Computed values

We ran DFT-r2SCAN on Mg2Al2Te2S3 [P-3m1, trigonal] and found that its density is 3.40 g/cm³, its energy above competing phases is 32 meV/atom and its cohesive energy is 3.83 eV/atom.
When the Cs2NaTlF6(100) surface [Fm-3m, cubic] is calculated with DFT-r2SCAN, the surface energy is 0.39 J/m².
We ran DFT-r2SCAN on SrWN3 [P21/c] and found that its formation energy is -0.76 eV per atom.
We ran DFT-r2SCAN on Ti2Sn3O10 [Cmm2] and found that its volume is 11.4 Å³ per atom.
We ran DFT-r2SCAN on Fe6Al2B [Fm-3m, cubic] and found that its largest atomic moment is 2.43 μB, its magnetisation is 1.59 T, its size of the spin polarisation at Fermi level is 62 % and its lead of parallel spins over the best other order is 103 meV per magnetic atom.
Experimentally, MgSe (rock salt, Fm-3m) has an electronic permittivity of 5.9. We ran DFT-r2SCAN on wurtzite magnesium selenide and found that its electronic permittivity by r2SCAN is 4.24.
When Ba2Sc2O5 [Ima2] is calculated with diffusion Monte Carlo on cohesion (with LDA's fixed nodes, against r2SCAN), the correction by diffusion Monte Carlo to the cohesive energy is -0.22 eV per atom.
When Li2SrSiS4 [I-42m] is calculated with DFT-r2SCAN, the net magnetic moment is 0.00 μB per atom.
When Ta2NbTe6 [C2/m] is calculated with PBEsol+DMFT at 600 K with a fixed double counting, paramagnetic, the paramagnet's gap by DMFT is 0.0 eV, the mass enhancement by DMFT is 1.10, the electronic heat capacity coefficient γ by DMFT, per formula unit is 8.4 mJ/(mol K²), the largest instantaneous local moment along one axis by DMFT is 1.74 μB and the paramagnet's largest lasting local moment along one axis by DMFT is 0.10 μB.
Experiment gives Mg2SiO4 (Fd-3m) a volume of 9.36 Å³/atom (diffraction). When ringwoodite (magnesium orthosilicate) is calculated with r2SCAN, at 300 K with vibrations, the volume at 300 K with vibrations by r2SCAN is 9.47 Å³ per atom.
We ran DFT-r2SCAN on Y2OsGa3 [Cm] and found that its shear modulus is 45 GPa and its Young's modulus is 115 GPa.
When silicon monoselenide [Pnma, orthorhombic] is calculated with rev-vdW-DF2, the formation energy is -0.14 eV per atom.
We ran r2SCAN+DMFT at 600 K with a fixed double counting, paramagnetic on TaMn2B4 [Immm, orthorhombic] (double counting: fixed, kelvin: 600) and found that its paramagnet's gap by DMFT is 0.0 eV and its largest instantaneous local moment along one axis by DMFT is 2.36 μB.
When CdGaPS [R3m, rhombohedral] is calculated with DFT-r2SCAN, the density is 4.52 g/cm³, the energy above competing phases is 39 meV/atom and the cohesive energy is 3.19 eV/atom.
We ran DFT-r2SCAN on Hf5TiC6 [C2/m, monoclinic] and found that its net magnetic moment is 0.00 μB per atom.
Measurements on CsF (Fm-3m) find a volume of 27.11 Å³/atom (diffraction). We ran DFT-r2SCAN on rock-salt cesium fluoride (without spin polarization) and found that its volume is 27.2 Å³ per atom.